{"formula": "B1 indium(III) antimonide", "xc": "DFT (LDA)", "near-Fermi-level density of states (DOS, window half-width ≈ 0.4 eV) [states/eV per atom]": 0.563}
{"formula": "rhombohedral Sr2AsCl", "sg": "R-3m, #166", "case": "+2% equibiaxial strain in (0001)", "xc": "DFT-PBEsol", "mean atomic volume [Å³/atom]": 30.7}
{"formula": "tetragonal B2CS", "sg": "I-42d, #122", "xc": "hybrid DFT (HSE06)", "formation energy per atom [eV per atom]": -0.23}
{"formula": "rock-salt LaSe", "sg": "Fm-3m", "experiment": "volume 27.82 Å³/atom (diffraction)", "xc": "DFT (LDA)", "mean atomic volume [Å³/atom]": 26.7}
{"formula": "Ca2IrCuC", "sg": "P4/mmm", "xc": "DFT (r2SCAN)", "formation energy per atom [eV per atom]": -0.23}
{"formula": "trigonal NiRu2", "sg": "P-3m1, #164", "case": "at the lattice parameters of NiCu2", "xc": "DFT (r2SCAN)", "basal-plane resistivity due to electron-phonon scattering at 300 K [micro-ohm cm]": 9.073, "phonon contribution to the c-axis resistivity at 300 K [micro-ohm cm]": 12.50, "electron-phonon coupling constant λ": 0.644, "electron mean free path λ (300 K) [nm]": 4.654}
{"formula": "SrAg2O2", "sg": "I41/amd", "xc": "DFT-PBEsol", "theoretical band-gap energy [eV]": 1.50}
{"formula": "MgAgAs", "sg": "P4/nmm", "xc": "rMS-RPBEl", "near-Fermi-level density of states (DOS, window half-width ≈ 0.2 eV) [states/eV per atom]": 0.067}